GGA-PBEsol predicts that cubic potassium tantalate (under uniaxial strain of +2.4% in the [001] direction, other dimensions fixed) (remark: without LO-TO splitting) has an ω_max(Γ) of 517 cm-1. Experiment gives unstrained KTaO3 (Pm-3m) a highest zone-centre phonon of 546 cm⁻¹ (single crystal, 300 K, hyper-Raman scattering). GGA-PBEsol predicts that Ca2ZnGa (Fm-3m) (remark: without LO-TO splitting) has an ω_max(Γ) of 195 cm-1. GGA-PBEsol predicts that Hg3SeTe3Zn (Pmm2) (under biaxial strain of +1.6% in the (001) plane) (remark: without LO-TO splitting) has an ω_max(Γ) of 178 cm-1. MACE-MPA-0 (machine-learned potential) predicts that Al2AsO8Sb (Cmmm) (remark: without LO-TO splitting) has an ω_max(Γ) of 787 cm-1. r2SCAN meta-GGA predicts that B2La2NiPdRh4 (I4/mmm) (remark: without LO-TO splitting) has an ω_max(Γ) of 576 cm-1. GGA-PBEsol gives Al3AsBPSb2 (Amm2) (remark: without LO-TO splitting) an ω_max(Γ) of 529 cm-1. r2SCAN meta-GGA predicts that PbS2SeSn2 (Cmc21) (remark: without LO-TO splitting) has an ω_max(Γ) of 228 cm-1. PET-OMAD-S (machine-learned potential) predicts that CaZrO3 (R3c) (remark: without LO-TO splitting) has an ω_max(Γ) of 747 cm-1. GGA-PBEsol predicts that scandium gallium phosphide (Sc2GaP) (Cmcm) (under biaxial strain of -1% in the (001) plane) (remark: without LO-TO splitting) has an ω_max(Γ) of 390 cm-1. HSE06 hybrid DFT predicts that B2 AuMg (Pm-3m) (remark: without LO-TO splitting) has an ω_max(Γ) of 197 cm-1. r2SCAN meta-GGA predicts that AlF6Sb (R-3) (remark: without LO-TO splitting) has an ω_max(Γ) of 596 cm-1. GGA-PBEsol gives lithium silver scandium oxide (LiAg2Sc3O6) (C2/m) (remark: without LO-TO splitting) an ω_max(Γ) of 652 cm-1. GGA-PBEsol gives intermetallic YCoAl5 (P4/mmm) (under uniaxial strain of +3% in the [100] direction, other dimensions fixed) (remark: without LO-TO splitting) an ω_max(Γ) of 384 cm-1. r2SCAN meta-GGA predicts that GeSn2 (P3m1) (uniaxially strained by +3% along [0001]) (remark: without LO-TO splitting) has an ω_max(Γ) of 217 cm-1. r2SCAN+D3(BJ) gives ordered Zr0.5Ti0.5Te2 (P2/m) (under uniaxial strain of -3% in the [001] direction, other dimensions fixed) (remark: without LO-TO splitting) an ω_max(Γ) of 254 cm-1. rVV10 predicts that AlTe (aluminum monotelluride) (R-3m) (remark: without LO-TO splitting) has an ω_max(Γ) of 423 cm-1. CHGNet 0.3.0+D3(BJ) (machine-learned potential) predicts that Y2SiMoO8 (I-4) (remark: without LO-TO splitting) has an ω_max(Γ) of 840 cm-1. GGA-PBEsol gives intermetallic HfAg2In (Fm-3m) (remark: without LO-TO splitting) an ω_max(Γ) of 140 cm-1. GGA-PBEsol predicts that ZrSb2 (zirconium diantimonide) (I4/mcm) (remark: without LO-TO splitting) has an ω_max(Γ) of 259 cm-1. EAM (force field) gives intermetallic Pd3Au (I4/mmm) (at a pressure of 2 GPa) (remark: without LO-TO splitting) an ω_max(Γ) of 195 cm-1. r2SCAN meta-GGA predicts that intermetallic Pd2Ga3 (P-3m1) (remark: without LO-TO splitting) has an ω_max(Γ) of 218 cm-1. GGA-PBEsol predicts that CaCdAl8O14 (C2) (-0.75% uniaxial strain along [010]) (remark: without LO-TO splitting) has an ω_max(Γ) of 913 cm-1. MACE-MPA-0 (machine-learned potential) predicts that intermetallic Mg2HfPt3 (P4/mmm) (remark: without LO-TO splitting) has an ω_max(Γ) of 350 cm-1. r2SCAN meta-GGA predicts that zinc gallium indium oxide (Zn2Ga3InO8) (R-3m) (remark: without LO-TO splitting) has an ω_max(Γ) of 675 cm-1. PET-MAD-S 1.6 (machine-learned potential) gives intermetallic TiNbMoCu (F-43m) (remark: without LO-TO splitting) an ω_max(Γ) of 237 cm-1. rVV10 predicts that HfZrSe3Te (P3m1) (-1.5% uniaxial strain along [1-100]) (remark: without LO-TO splitting) has an ω_max(Γ) of 239 cm-1. HSE06 hybrid DFT gives ordered PtCd0.5Zn0.5 (Pmmm) (remark: without LO-TO splitting) an ω_max(Γ) of 187 cm-1. GGA-PBEsol predicts that intermetallic WMo2Pt (Ama2) (remark: without LO-TO splitting) has an ω_max(Γ) of 271 cm-1. r2SCAN meta-GGA predicts that As4MgNa2Rb2Zn3 (Fmm2) (at a pressure of 4.5 GPa) (remark: without LO-TO splitting) has an ω_max(Γ) of 324 cm-1. GGA-PBEsol predicts that intermetallic Mn2AlPb (I4mm) (at the lattice parameters of Mn2AlGe) (remark: without LO-TO splitting) has an ω_max(Γ) of 483 cm-1. GGA-PBEsol gives AsGa6P2Sb3 (P3m1) (remark: without LO-TO splitting) an ω_max(Γ) of 349 cm-1. SevenNet-l3i5 (machine-learned potential) predicts that titanium nickel carbide (TiNiC) (P-62m) (remark: without LO-TO splitting) has an ω_max(Γ) of 532 cm-1.